DFT results

When trigonal CrGa2S4 in P-3m1, No. 164 (+1.5% biaxial (0001) strain at constant perpendicular cell length) is calculated with r²SCAN+rVV10, the computed electronic band gap is 0.00 eV. When CdZn4O5 in C2/m (on the lattice of MgZn4O5) is calculated with DFT-HSE06, the computed electronic band gap is 2.51 eV. When monoclinic Si2S3O in C2, No. 5 is calculated with B1WC, the computed electronic band gap is 4.50 eV. When hexagonal Ir5In in P-62m, No. 189 (keeping the Pt5In lattice) is calculated with DFT-HSE06, the computed electronic band gap is 0.00 eV. We ran mTASK on NaZn2GaO4 in I-42m and found that its computed electronic band gap is 3.37 eV. When orthorhombic ordered WSi0.5Ge0.5 in Pmmm, No. 47 is calculated with BEEF-vdW, the computed electronic band gap is 0.00 eV. When 4H-carborundum (-3.6% biaxial (0001) strain at constant perpendicular cell length) is calculated with DFT-HSE06, the computed electronic band gap is 2.97 eV. Experimentally, unstrained SiC (4H, P63mc) has a band gap of 3.26 eV (below 5 K). We ran DFT-HSE06 on rhombohedral Ga2Se2Te in R3m, No. 160 and found that its computed electronic band gap is 0.00 eV. When orthorhombic B2NP in Pmc2_1, No. 26 (under biaxial strain of +1.2% in the (001) plane) is calculated with DFT-PBEsol, the computed electronic band gap is 0.82 eV. We ran DFT-HSE06 on HfSiC2 in Pmc21 and found that its computed electronic band gap is 1.02 eV. We ran HSEsol on CdMg2SeTe2 in I-4m2 and found that its computed electronic band gap is 2.19 eV. When hexagonal La2Cu2I in P-6m2, No. 187 (keeping the La2Ni2I lattice) is calculated with HISS, the computed electronic band gap is 0.00 eV. We ran DFT-r2SCAN on rhombohedral AcGaF6 in R-3m, No. 166 (external pressure of 12 GPa) and found that its computed electronic band gap is 7.78 eV. We ran DFT-HSE06 on trigonal Ti2MoC2Si in P3m1, No. 156 and found that its computed electronic band gap is 0.00 eV. We ran r²SCAN+D3(BJ) on LiO2Cl in Cmcm and found that its computed electronic band gap is 3.04 eV. We ran DFT (LDA) on orthorhombic In2SeMoO8 in Cmmm, No. 65 and found that its computed electronic band gap is 0.00 eV. When trigonal TeP2O6F2 in P-3, No. 147 (under biaxial strain of -0.5% in the (0001) plane) is calculated with HSE06+D3, the computed electronic band gap is 5.18 eV. We ran optB88-vdW on fluorite-type PtSn2 (+2.4% biaxial (110) strain at constant perpendicular cell length) and found that its computed electronic band gap is 0.00 eV. We ran DFT-r2SCAN on hexagonal SrHOI in P6_3mc, No. 186 (under biaxial strain of -3% in the (0001) plane) and found that its computed electronic band gap is 3.96 eV. When monoclinic BeCuAlSe3 in Cm, No. 8 is calculated with r²SCAN+D4, the computed electronic band gap is 1.74 eV. We ran DFT-PBEsol on Cd2Br3Cl3 in C2 (at 1.5 GPa) and found that its computed electronic band gap is 2.21 eV. When orthorhombic CsVTe3 in C222_1, No. 20 (keeping the CsVSe3 lattice) is calculated with rev-vdW-DF2, the computed electronic band gap is 0.00 eV. When trigonal Ga2AlN3 in P3m1, No. 156 (external pressure of 5 GPa) is calculated with B1WC, the computed electronic band gap is 3.71 eV. As measured, Ga2AlN3 (alloy, P63mc) has a band gap of 4.09 eV (film, photoluminescence peak). When rhombohedral RbCd4P2As in R-3m, No. 166 (under biaxial strain of +1% in the (0001) plane) is calculated with mBJ, the computed electronic band gap is 0.65 eV. We ran HISS on Be2CuAlTe4 in I-42m (at 1.5 GPa) and found that its computed electronic band gap is 2.62 eV. When K2NaIrH6 in Fm-3m is calculated with GW (G0W0@HSE06), the computed electronic band gap is 4.94 eV. We ran DFT-HSE06 on orthorhombic ordered Zr0.5Ti0.5B2 in Immm, No. 71 and found that its computed electronic band gap is 0.00 eV. When beta-NaFeO2-type magnesium silicon nitride (under biaxial strain of -0.8% in the (001) plane) is calculated with DFT-HSE06, the computed electronic band gap is 5.66 eV. As measured, unstrained MgSiN2 (Pna21) has a band gap of 5.6 eV (X-ray emission and absorption). When monoclinic ordered PbZnSe0.5S0.5Te in Pm, No. 6 (keeping the Pb2Sn2SeSTe2 lattice) is calculated with DFT-r2SCAN (remark: doubtful: a control may not isolate what it is meant to, or may not be quite as described), the computed electronic band gap is 0.67 eV. We ran r²SCAN+rVV10 on rhombohedral BSeF in R3m, No. 160 and found that its computed electronic band gap is 3.46 eV. When Sc2Cu2C in R-3m (on the lattice of Sc2Ag2C) is calculated with vdW-DF-cx, the computed electronic band gap is 0.00 eV. When hexagonal Mg3CuGa2Al3 in P-62m, No. 189 is calculated with DFT-HSE06, the computed electronic band gap is 0.00 eV.